Computed values

Compound	Symmetry	Case	lab value	Method	Remark	Result
RuCo2Ni2Si10	R3m	-	-	PET-OMat-S (machine-learned potential)	-	elastic stiffness coefficient c44 48.88 GPa
TiSiO4 (titanium orthosilicate)	P-42_1m, no. 113	on the lattice of GeSiO4	-	MACE-MPA-0 (machine-learned potential)	-	elastic stiffness coefficient c44 170.0 GPa
AlIn5As6	P-4m2, no. 115	-	-	PET-MAD-S 1.6 (machine-learned potential)	-	elastic stiffness coefficient c44 36.25 GPa; VRH Poisson's ratio 0.300; Vickers hardness (empirical model) 4.013 GPa; longitudinal sound velocity v_l (polycrystalline) 4.191 km s⁻¹; transverse acoustic velocity v_T in polycrystalline form 2.238 km s⁻¹; Debye temperature from elastic constants 246.9 K
Ni2Co2SiGe	P3m1, no. 156	-	-	SevenNet-l3i5 (machine-learned potential)	-	elastic stiffness coefficient c44 36.83 GPa
SnPt2Fe2Sb	R3m, no. 160	-	-	PET-OMat-S (machine-learned potential)	-	elastic stiffness coefficient c44 23.29 GPa
4H-carborundum	-	started as P63mc	C44 163 GPa (4H, 300 K), Poisson's ratio 0.21 (4-layer polytype, 298 K, 4H or 6H polytype), Knoop hardness 24.47 GPa (4-layer polytype, ceramic, 300 g load, mixed 4H/6H, powder with 0.22 wt% O), longitudinal speed of sound 13.5 km/s (4H), Debye temperature 1300 K (4H, 300 K); SiC (phase not stated): transverse speed of sound 7.3 km/s	PET-OMat-S (machine-learned potential)	-	elastic stiffness coefficient c44 157.0 GPa; VRH Poisson's ratio 0.163; Vickers hardness (empirical model) 27.96 GPa; longitudinal sound velocity v_l (polycrystalline) 12.04 km s⁻¹; transverse acoustic velocity v_T in polycrystalline form 7.640 km s⁻¹; Debye temperature from elastic constants 1143 K
Cu (copper)	-	-	C44 75 GPa (single crystal, 300 K), Poisson's ratio 0.34 (isotropic), longitudinal speed of sound 4.76 km/s (293 K, ultrasonic), transverse speed of sound 2325 m/s (fcc), Debye temperature 342 K (fcc, 0 K, calorimetric)	DFT (PBE)	-	elastic stiffness coefficient c44 78.27 GPa; VRH Poisson's ratio 0.338; longitudinal sound velocity v_l (polycrystalline) 4.845 km s⁻¹; transverse acoustic velocity v_T in polycrystalline form 2.395 km s⁻¹; Debye temperature from elastic constants 349.9 K
body-centered cubic elemental lithium	-	-	C44 10.8 GPa (bcc, 78 K), Poisson's ratio 0.362	DFT (PBE)	-	elastic stiffness coefficient c44 11.36 GPa; VRH Poisson's ratio 0.358
Pt (platinum)	-	-	C44 77 GPa (extrapolated to 0 K), Poisson's ratio 0.38 (fcc), longitudinal speed of sound 4075 m/s (fcc), transverse speed of sound 1.67 km/s (polycrystal, 293 K), Debye temperature 240 K (fcc)	DFT (PBE)	-	elastic stiffness coefficient c44 63.34 GPa; VRH Poisson's ratio 0.398; longitudinal sound velocity v_l (polycrystalline) 3.940 km s⁻¹; transverse acoustic velocity v_T in polycrystalline form 1.620 km s⁻¹; Debye temperature from elastic constants 218.4 K
B4PAs2Sb	R3m, no. 160	-	-	PET-MAD-S 1.6 (machine-learned potential)	-	elastic stiffness coefficient c44 101.3 GPa; VRH Poisson's ratio 0.170; Vickers hardness (empirical model) 17.06 GPa; longitudinal sound velocity v_l (polycrystalline) 7.513 km s⁻¹; transverse acoustic velocity v_T in polycrystalline form 4.737 km s⁻¹; Debye temperature from elastic constants 640.1 K
ZrBaPCl	R3m, no. 160	-	-	PET-OMat-S (machine-learned potential)	-	elastic stiffness coefficient c44 20.29 GPa; VRH Poisson's ratio 0.302; longitudinal sound velocity v_l (polycrystalline) 3.814 km s⁻¹; transverse acoustic velocity v_T in polycrystalline form 2.032 km s⁻¹; Debye temperature from elastic constants 228.7 K
ordered Sn0.25Ge0.375Si0.375	P3m1, no. 156	-	-	DFT (PBEsol)	doubtful	elastic stiffness coefficient c44 31.71 GPa; VRH Poisson's ratio 0.330; Vickers hardness (empirical model) 3.909 GPa; longitudinal sound velocity v_l (polycrystalline) 4.709 km s⁻¹; transverse acoustic velocity v_T in polycrystalline form 2.373 km s⁻¹; Debye temperature from elastic constants 273.3 K
ordered Zr0.5Ti0.5O	P-6, no. 174	-	-	SevenNet-l3i5 (machine-learned potential)	-	elastic stiffness coefficient c44 107.7 GPa; VRH Poisson's ratio 0.317; longitudinal sound velocity v_l (polycrystalline) 7.115 km s⁻¹; transverse acoustic velocity v_T in polycrystalline form 3.686 km s⁻¹; Debye temperature from elastic constants 543.5 K
Zn8S4Se3Te	P3m1	-	-	Stillinger-Weber (force field)	-	elastic stiffness coefficient c44 28.37 GPa; VRH Poisson's ratio 0.334; longitudinal sound velocity v_l (polycrystalline) 5.352 km s⁻¹; transverse acoustic velocity v_T in polycrystalline form 2.670 km s⁻¹; Debye temperature from elastic constants 317.3 K
GeSi5C6	P3m1, no. 156	on the lattice of SnSi5C6	-	PET-OMAD-S+D3(BJ) (machine-learned potential)	-	elastic stiffness coefficient c44 140.3 GPa
Ge4C	I-4m2, no. 119	-	-	PET-MAD-S 1.6 (machine-learned potential)	-	elastic stiffness coefficient c44 67.09 GPa; VRH Poisson's ratio 0.251; Vickers hardness (empirical model) 8.847 GPa; longitudinal sound velocity v_l (polycrystalline) 5.603 km s⁻¹; transverse acoustic velocity v_T in polycrystalline form 3.230 km s⁻¹; Debye temperature from elastic constants 408.2 K
TiHf2S3Se3	P3m1, no. 156	-	-	MACE-MPA-0+D3(BJ) (machine-learned potential)	-	elastic stiffness coefficient c44 8.77 GPa
CdHgZn2Se4	P3m1	-	-	Stillinger-Weber (force field)	-	elastic stiffness coefficient c44 21.46 GPa
Mo2NbTi	Fm-3m, no. 225	-	-	DFT (PBE)	-	elastic stiffness coefficient c44 29.45 GPa; VRH Poisson's ratio 0.400; longitudinal sound velocity v_l (polycrystalline) 5.410 km s⁻¹; transverse acoustic velocity v_T in polycrystalline form 2.205 km s⁻¹; Debye temperature from elastic constants 292.9 K
ordered InP0.4Sb0.6	R3m, no. 160	-	-	PET-MAD-S 1.6+D3(BJ) (machine-learned potential)	-	elastic stiffness coefficient c44 20.78 GPa
Cd4P2Se	P-6m2, no. 187	-	-	PET-OMAD-S (machine-learned potential)	-	elastic stiffness coefficient c44 3.22 GPa; VRH Poisson's ratio 0.394
CoCuAl2	P4/mmm	-	-	PET-OMat-S (machine-learned potential)	-	elastic stiffness coefficient c44 111.3 GPa
Ba2NbZrO6	P4/mmm	-	-	SevenNet-0 (machine-learned potential)	-	elastic stiffness coefficient c44 64.66 GPa
cubic perovskite caesium lead chloride	-	-	C44 5.04 GPa (by ultrasound), Poisson's ratio 0.373 (cubic perovskite, 323 K, Hill average of single-crystal constants, pulse ultrasonic elastic constants), longitudinal speed of sound 2.594 km/s (cubic perovskite, single crystal, 323 K, isotropic Hill average from single-crystal elastic constants, ultrasonic pulse), transverse speed of sound 1.166 km/s (cubic perovskite, 323 K, isotropic Hill average from single-crystal constants, pulse ultrasonic elastic constants), Debye temperature 119 K (cubic perovskite, single crystal, 323 K, from elastic constants, isotropic Hill average from single-crystal elastic constants, ultrasonic pulse)	RPBE	-	elastic stiffness coefficient c44 5.72 GPa; VRH Poisson's ratio 0.296; longitudinal sound velocity v_l (polycrystalline) 2.850 km s⁻¹; transverse acoustic velocity v_T in polycrystalline form 1.533 km s⁻¹; Debye temperature from elastic constants 148.9 K